First-principles data

compound & symmetry & case & method & remark & result & experiment \\
\hline
rock-salt LiCl & - & (110) plane strained biaxially by +1.5% & PBEsol & doubtful & m$_{h}$* (harmonic average over directions) 1.107 m_0 & - \\
cubic NaTaO$_{3}$ & Pm$\bar{3}$m & under an applied pressure of 16 GPa & r2SCAN+D3(BJ)-ATM+SOC & doubtful & m$_{h}$* (harmonic average over directions) 1.529 m_0 & - \\
hexagonal BP & P$\bar{6}$m2 & (0001) plane strained biaxially by -1% & rev-vdW-DF2 & doubtful: the k-points may have missed a band edge, or a crossing of bands & m$_{h}$* (harmonic average over directions) 0.213 m_0 & - \\
monoclinic Mn$_{2}$P$_{2}$O$_{7}$ & P2$_{1}$/c & biaxially strained by +1.6% in the (001) plane, cell otherwise fixed & LDA & not the ground state & m$_{h}$* (harmonic average over directions) 1.599 m_0; largest local magnetic moment (spin contribution) 4.473 μB; E(ε) − E(0) 4.221 meV per atom; avg. in-plane stress (+ = tension) 4.322 GPa & - \\
CsRbPb2Br6 & P4/mmm & - & PBE+D3(BJ) & - & m$_{h}$* (harmonic average over directions) 0.180 m_0 & - \\
monoclinic Mg$_{2}$Cd$_{3}$Sn$_{3}$O$_{8}$ & C2 & - & PBE+D3 & - & m$_{h}$* (harmonic average over directions) 0.838 m_0 & - \\
orthorhombic Ta$_{2}$O$_{5}$ & Pmm2 & - & PBE & - & m$_{h}$* (harmonic average over directions) 1.887 m_0 & - \\
rhombohedral GaAlP$_{2}$ & R3m & +1.5% strain applied along the [1$\bar{1}$00] axis & PBE & - & m$_{h}$* (harmonic average over directions) 0.269 m_0; E(ε) − E(0) 1.799 meV per atom; σ$_{uniaxial}$ (tensile > 0) 1.915 GPa & - \\
orthorhombic GeSiO$_{4}$ & Cmmm & +1% strain applied along the [100] axis & PBEsol & - & m$_{h}$* (harmonic average over directions) 1.284 m_0; E(ε) − E(0) 1.193 meV per atom; σ$_{uniaxial}$ (tensile > 0) 4.699 GPa & - \\
CaLa2S4 & I-42d & +2% biaxial strain in the (001) plane, other dimensions held & PBEsol & - & m$_{h}$* (harmonic average over directions) 0.824 m_0; E(ε) − E(0) 9.330 meV per atom; avg. in-plane stress (+ = tension) 3.155 GPa & - \\
rhombohedral Li$_{2}$TaNbO$_{6}$ & R$\bar{3}$ & - & PBEsol & - & m$_{h}$* (harmonic average over directions) 1.838 m_0 & - \\
orthorhombic GaAlN$_{2}$ & Pmc2$_{1}$ & -3% strain applied along the [010] axis & r2SCAN & - & m$_{h}$* (harmonic average over directions) 0.679 m_0; E(ε) − E(0) 9.942 meV per atom; σ$_{uniaxial}$ (tensile > 0) -9.631 GPa & - \\
Na2S & P63/mmc & at 4 GPa & WC & - & m$_{h}$* (harmonic average over directions) 0.541 m_0 & - \\
2H-WSe$_{2}$ & P6$_{3}$/mmc & - & LDA & - & m$_{h}$* (harmonic average over directions) 0.849 m_0 & WSe2 (monolayer, P63/mmc): hole mass = 0.45 m_e (monolayer, temperature dependence of Shubnikov-de Haas oscillation amplitude) \\
orthorhombic TiSi$_{2}$O$_{6}$ & C222 & under an applied pressure of 4 GPa & BLYP & doubtful & m$_{h}$* (harmonic average over directions) 2.071 m_0 & - \\
cubic K$_{2}$TaNbO$_{6}$ & Fm$\bar{3}$m & - & WC & doubtful & m$_{h}$* (harmonic average over directions) 1.470 m_0 & - \\
ZrBr4 & P2/c & on the lattice of ZrCl4 & GLLB-SC & - & m$_{h}$* (harmonic average over directions) 0.774 m_0 & - \\
NaLaHf2O6 & I-42m & - & PBEsol & - & m$_{h}$* (harmonic average over directions) 1.134 m_0 & - \\
tetragonal Pb$_{3}$Hf$_{2}$O$_{7}$ & I4/mmm & - & WC & - & m$_{h}$* (harmonic average over directions) 0.517 m_0 & - \\
monoclinic Ge$_{2}$SiN$_{4}$ & Pm & - & PBEsol & doubtful & m$_{h}$* (harmonic average over directions) 5.188 m_0 & - \\
hexagonal SrCaO$_{2}$ & P$\bar{6}$m2 & +1% strain applied along the [1$\bar{1}$00] axis & PBE & - & m$_{h}$* (harmonic average over directions) 0.813 m_0 & - \\
Y5ScTa2O14 & C2/m & - & PBE & - & m$_{h}$* (harmonic average over directions) 2.405 m_0 & - \\
Pb2SnTiO6 & R3m & - & PBEsol+U & - & m$_{h}$* (harmonic average over directions) 0.759 m_0 & - \\
tetragonal CsKSn$_{2}$Cl$_{6}$ & P4/mmm & - & PBEsol & - & m$_{h}$* (harmonic average over directions) 0.059 m_0 & - \\
KBiO2 & R-3m & at 2.5 GPa & r2SCAN & doubtful & m$_{h}$* (harmonic average over directions) 2.038 m_0 & - \\
orthorhombic RbHClF & Ima2 & - & PBEsol & doubtful & m$_{h}$* (harmonic average over directions) 2.292 m_0 & - \\
tetragonal MgZnO$_{2}$ & P$\bar{4}$m2 & biaxially strained by -2.4% in the (110) plane, cell otherwise fixed & PBE+D3(BJ) & - & m$_{h}$* (harmonic average over directions) 0.848 m_0; E(ε) − E(0) 12.76 meV per atom; avg. in-plane stress (+ = tension) -7.141 GPa & - \\
triclinic In$_{2}$Ga$_{3}$AsN$_{4}$ & P1 & +1.6% strain applied along the [001] axis & PBE & doubtful: the gap is so narrow that the bands may be inverted & m$_{h}$* (harmonic average over directions) 0.123 m_0 & - \\
CuGaW2O8 & P2 & - & PBE & doubtful & m$_{h}$* (harmonic average over directions) 3.280 m_0 & - \\
monoclinic Pb$_{2}$Ge$_{2}$Se$_{2}$TeS & Pm & - & PBE & - & m$_{h}$* (harmonic average over directions) 0.348 m_0 & - \\
corundum-type In$_{2}$O$_{3}$ & - & - & PBE & doubtful & m$_{h}$* (harmonic average over directions) 1.672 m_0 & - \\
monoclinic HfGePbO$_{6}$ & P2 & - & PBEsol & doubtful & m$_{h}$* (harmonic average over directions) 4.647 m_0 & - \\